{"formula": "monoclinic La2HfO5", "sg": "P2_1/c", "case": "(001) facet", "xc": "r2SCAN meta-GGA", "γ_surf [J/m^2]": 1.26}
{"formula": "monoclinic Nb2Se5", "sg": "C2/m", "xc": "r²SCAN+rVV10", "volume per atom [Å^3/atom]": 22.6}
{"formula": "tetragonal Sc4SiS3", "sg": "I4/mmm", "xc": "the RPA on formation and cohesion (on r²SCAN's orbitals)", "random-phase-approximation (RPA) formation energy [eV/atom]": -1.75, "E_coh (RPA) [eV/atom]": 5.30}
{"formula": "tetragonal MgSnO", "sg": "P4/nmm", "xc": "r²SCAN+rVV10", "formation energy from the elements [eV/atom]": -1.49}
{"formula": "tetragonal CaPb2SnTe4", "sg": "P4/mmm", "case": "(110) facet", "xc": "r²SCAN+rVV10", "γ_surf [J/m^2]": 0.44}
{"formula": "tetragonal Hf2Ti3Co2Pd13", "sg": "P4/mmm", "xc": "r2SCAN meta-GGA", "shear modulus [GPa]": 95, "Young's modulus of elasticity [GPa]": 245}
{"formula": "orthorhombic InTiO3", "sg": "Cmc2_1", "xc": "r²SCAN+U", "magnetic moment [μB per atom]": 0.00}
{"formula": "NiInO3", "sg": "Cc", "xc": "r²SCAN+U", "remark": "the magnetic order is undecided", "maximum magnetic moment on an individual atom [μ_B]": 1.13, "saturation magnetic polarisation Js [T]": 0.07, "spin polarization ratio at the Fermi energy (absolute value) [%]": 100, "energy of the lowest non-ferromagnetic order relative to the ferromagnetic state [meV per magnetic atom]": -9}
{"formula": "tetragonal SrSiAs2", "sg": "I-42d", "xc": "HSE06 hybrid DFT", "calculated lowest direct bandgap [eV]": 1.70}
{"formula": "Ba2SiTe4", "sg": "P21/m", "xc": "diffusion Monte Carlo on cohesion (with LDA's fixed nodes, against r²SCAN)", "ΔE_coh (DMC − DFT) [eV/atom]": 0.06}
{"formula": "ZrCoPd2", "sg": "Pbcm", "xc": "r2SCAN meta-GGA", "volume per atom [Å^3/atom]": 15.2}
{"formula": "monoclinic Ti2Zn3Si", "sg": "C2/m", "xc": "r2SCAN meta-GGA", "mass density [g cm⁻³]": 5.85, "decomposition energy (negative if stable) [meV atom⁻¹]": 162, "cohesive energy of the solid [eV/atom]": 3.34, "D(EF) [per eV per atom]": 0.37}
{"formula": "trigonal GeIrF8", "sg": "P-31m", "xc": "r²SCAN+rVV10", "magnetic moment [μB per atom]": 0.00}
{"formula": "monoclinic CrMoO4", "sg": "C2/m", "xc": "r²SCAN+U", "volume per atom [Å^3/atom]": 12.3}
{"formula": "Zn2GaO2(AsO4)", "sg": "P21/m", "xc": "r²SCAN+rVV10", "mass density [g cm⁻³]": 5.79, "cohesive energy of the solid [eV/atom]": 4.37}
{"formula": "TiCoPd2", "sg": "P4mm", "case": "double counting: fixed, bands: pbesol, kelvin: 600", "xc": "PBEsol+DMFT at 600 K with a fixed double counting, paramagnetic", "DMFT spectral gap in the paramagnetic state [eV]": 0.0, "correlation-induced mass enhancement calculated with DMFT": 1.86, "DMFT electronic specific heat coefficient per formula unit [mJ/(mol K²)]": 22.9, "maximum single-axis long-lived local moment of the paramagnetic phase from DMFT [μ_B]": 0.93, "maximum instantaneous local moment along a single axis (DMFT) [μ_B]": 1.62}
{"formula": "monoclinic HgTeS3", "sg": "P2_1/c", "xc": "r2SCAN meta-GGA", "volume per atom [Å^3/atom]": 26.7}
{"formula": "orthorhombic MnGeS3", "sg": "C222_1", "xc": "r2SCAN meta-GGA", "magnetic moment [μB per atom]": 0.00}
{"formula": "SrI2", "sg": "Pbca", "xc": "r2SCAN meta-GGA", "volume per atom [Å^3/atom]": 42.7, "experiment": "volume 41.18 Å³/atom (diffraction)"}
{"formula": "monoclinic NiAuTe", "sg": "Cm", "xc": "r²SCAN+rVV10", "mass density [g cm⁻³]": 11.84, "decomposition energy (negative if stable) [meV atom⁻¹]": 48, "cohesive energy of the solid [eV/atom]": 3.83, "D(EF) [per eV per atom]": 0.49}
{"formula": "triclinic Al2NbVTe6", "sg": "P-1", "xc": "r²SCAN+rVV10", "formation energy from the elements [eV/atom]": -0.44}
{"formula": "Gd2Mo3O12", "sg": "Pba2", "xc": "r2SCAN meta-GGA", "shear modulus [GPa]": 29, "Young's modulus of elasticity [GPa]": 71}
{"formula": "triclinic ScCrTaO7", "sg": "P1", "xc": "r²SCAN+rVV10", "volume per atom [Å^3/atom]": 12.8}
{"formula": "monoclinic YCu3O3", "sg": "P2/c", "xc": "HSE06 hybrid DFT", "calculated band gap [eV]": 1.67}